With HSE06, with r2SCAN's spin-orbit correction, we obtain for BiAl3Te3 [C2221] (light: 520, lifetime: 1, gap: HSE06, bands: semilocal) a calculated band gap E_g in the photovoltaic cell of 1.50 eV.

With HSE06, with r2SCAN's spin-orbit correction, we obtain for InGa3N4 [Cm, #8] a calculated band gap E_g in the photovoltaic cell of 2.28 eV. In experiments on In0.25Ga0.75N (alloy, wurtzite, P63mc), the band gap is 2.71 eV (film, spectroscopic ellipsometry).

With HSE06, with r2SCAN's spin-orbit correction, we obtain for Ca2AsI [R-3m] (light: 450, lifetime: 1, gap: HSE06, bands: semilocal) a calculated band gap E_g in the photovoltaic cell of 2.20 eV.

With HSE06, with r2SCAN's spin-orbit correction, we obtain for Ca2MgZnAs2Cl2 [R3m, #160] a calculated band gap E_g in the photovoltaic cell of 2.09 eV.

Calculations on KMg2SbTe [Pnma, #62] (light: 638, lifetime: 1, gap: HSE06, bands: semilocal) with HSE06, with r2SCAN's spin-orbit correction yield a calculated band gap E_g in the photovoltaic cell of 1.87 eV.

With HSE06, with r2SCAN's spin-orbit correction, we obtain for Cu10In4Ga5AlS20 [I-4] a calculated band gap E_g in the photovoltaic cell of 1.80 eV.

With HSE06, with r2SCAN's spin-orbit correction and a shift set by hand, we obtain for Ga3As2P [Imm2, #44] (light: lamp, lifetime: 1, gap: HSE06, bands: semilocal, shift: 0.1) (remark: with an input set by hand) a calculated band gap E_g in the photovoltaic cell of 1.74 eV.

Calculations on famatinite-type Ga3AlAs4 (light: sun, lifetime: 1, gap: HSE06, bands: semilocal) with HSE06, with r2SCAN's spin-orbit correction yield a calculated band gap E_g in the photovoltaic cell of 1.60 eV. As measured, Ga0.75Al0.25As (alloy, F-43m) has a band gap of 1.81 eV (film, 300 K, direct, reflectivity).

With HSE06, without spin-orbit coupling, we obtain for wurtzite aluminum monophosphide [P6_3mc, #186] (light: sun, lifetime: 1, gap: HSE06, bands: semilocal) a calculated band gap E_g in the photovoltaic cell of 2.66 eV. As measured, AlP (cubic, F-43m) has a band gap of 2.4 eV (298 K).

With G0W0@r2SCAN, with r2SCAN's spin-orbit correction, we obtain for Bi2Mg8Te5 [C2, #5] (light: 520, lifetime: 1, gap: G0W0, bands: semilocal) a calculated band gap E_g in the photovoltaic cell of 2.45 eV.

Calculations on BaHfN2 [P4/nmm] (light: 520, lifetime: 1, gap: HSE06, bands: semilocal) with HSE06, with r2SCAN's spin-orbit correction yield a calculated band gap E_g in the photovoltaic cell of 2.21 eV. Experimentally, BaHfN2 (P4/nmm) has a band gap of 2.17 eV (polycrystal, optical absorption edge).

Calculations on SrCu2S2 [I4_1/amd, #141] with HSE06, with r2SCAN's spin-orbit correction yield a calculated band gap E_g in the photovoltaic cell of 3.06 eV.

With HSE06, with r2SCAN's spin-orbit correction, we obtain for Cu2MgSnS4 [I-42m] (light: sun, lifetime: 1, gap: HSE06, bands: semilocal) a calculated band gap E_g in the photovoltaic cell of 1.49 eV. In the lab, Cu2MgSnS4 (I-42m) shows a band gap of 1.6 eV.

With HSE06, with r2SCAN's spin-orbit correction, we obtain for AgZn2InTe4 [I-4, #82] (light: sun, lifetime: 1, gap: HSE06, bands: semilocal) a calculated band gap E_g in the photovoltaic cell of 1.11 eV.

With HSE06, with r2SCAN's spin-orbit correction, we obtain for ZnGa2SnN4 [Pmn2_1, #31] (light: 520, lifetime: 1, gap: HSE06, bands: semilocal) a calculated band gap E_g in the photovoltaic cell of 2.08 eV.

Calculations on Sr4Sb2Te [I-42d, #122] (light: 638, lifetime: 1, gap: HSE06, bands: semilocal, shift: -0.15) with HSE06, with r2SCAN's spin-orbit correction and a shift set by hand (remark: with an input set by hand) yield a calculated band gap E_g in the photovoltaic cell of 1.64 eV.

With HSE06, with r2SCAN's spin-orbit correction, we obtain for Mg2PdO4 [Imma, #74] a calculated band gap E_g in the photovoltaic cell of 2.47 eV.

Calculations on MgCd2ZnTe4 [I-42m] (light: lamp, lifetime: 1, gap: HSE06, bands: semilocal) with HSE06, with r2SCAN's spin-orbit correction yield a calculated band gap E_g in the photovoltaic cell of 1.78 eV.

Calculations on MgIn2SnP4 [I-42m, #121] (light: sun, lifetime: 1, gap: HSE06, bands: semilocal) with HSE06, with r2SCAN's spin-orbit correction yield a calculated band gap E_g in the photovoltaic cell of 1.79 eV.

With HSE06, with r2SCAN's spin-orbit correction, we obtain for CuCd2AlSe4 [I-42m, #121] (light: lamp, lifetime: 1, gap: HSE06, bands: semilocal) a calculated band gap E_g in the photovoltaic cell of 1.73 eV.

With HSE06, with r2SCAN's spin-orbit correction, we obtain for CdZn4Te5 [I-4, #82] a calculated band gap E_g in the photovoltaic cell of 1.79 eV.

With HSE06, with r2SCAN's spin-orbit correction, we obtain for Cd2Al4SnGeAs8 [P-42m, #111] (light: sun, lifetime: 1, gap: HSE06, bands: semilocal) a calculated band gap E_g in the photovoltaic cell of 1.45 eV.

With HSE06, with r2SCAN's spin-orbit correction, we obtain for MgZn3Se4 [P-43m, #215] (light: 450, lifetime: 1, gap: HSE06, bands: semilocal) a calculated band gap E_g in the photovoltaic cell of 2.52 eV.

Calculations on RbCuS [Cmcm, #63] (light: 450, lifetime: 1, gap: HSE06, bands: semilocal) with HSE06, with r2SCAN's spin-orbit correction yield a calculated band gap E_g in the photovoltaic cell of 2.68 eV.

With HSE06, with r2SCAN's spin-orbit correction, we obtain for Ir2Si3Te3 [R-3, #148] (light: 520, lifetime: 1, gap: HSE06, bands: semilocal) a calculated band gap E_g in the photovoltaic cell of 1.48 eV.

Calculations on HgZnS2 [Pna21] (light: 638, lifetime: 1, gap: HSE06, bands: semilocal, electron mobility: 549, hole mobility: 25) with HSE06, with r2SCAN's spin-orbit correction (remark: with an input set by hand) yield a calculated band gap E_g in the photovoltaic cell of 1.75 eV.

With HSE06, with r2SCAN's spin-orbit correction, we obtain for LiGaAl2As2Se2 [Pmc2_1, #26] a calculated band gap E_g in the photovoltaic cell of 2.24 eV.

Calculations on MgCdGe2P4 [P2221] with HSE06, with r2SCAN's spin-orbit correction yield a calculated band gap E_g in the photovoltaic cell of 2.04 eV.

Calculations on Zn3TeSe2 [I-4m2, #119] (light: lamp, lifetime: 1, gap: HSE06, bands: semilocal, shift: -0.15) with HSE06, with r2SCAN's spin-orbit correction and a shift set by hand (remark: with an input set by hand) yield a calculated band gap E_g in the photovoltaic cell of 1.75 eV.

With HSE06, with r2SCAN's spin-orbit correction, we obtain for CdAlSiAs3 [I-42d, #122] (light: lamp, lifetime: 1, gap: HSE06, bands: semilocal) a calculated band gap E_g in the photovoltaic cell of 1.64 eV.

With HSE06, with r2SCAN's spin-orbit correction, we obtain for chalcopyrite magnesium germanium diarsenide (light: sun, lifetime: 1, gap: HSE06, bands: semilocal) a calculated band gap E_g in the photovoltaic cell of 1.46 eV.

With HSE06, with r2SCAN's spin-orbit correction, we obtain for LiCu3Al4Te8 [P-4, #81] (light: 520, lifetime: 1, gap: HSE06, bands: semilocal) a calculated band gap E_g in the photovoltaic cell of 2.21 eV.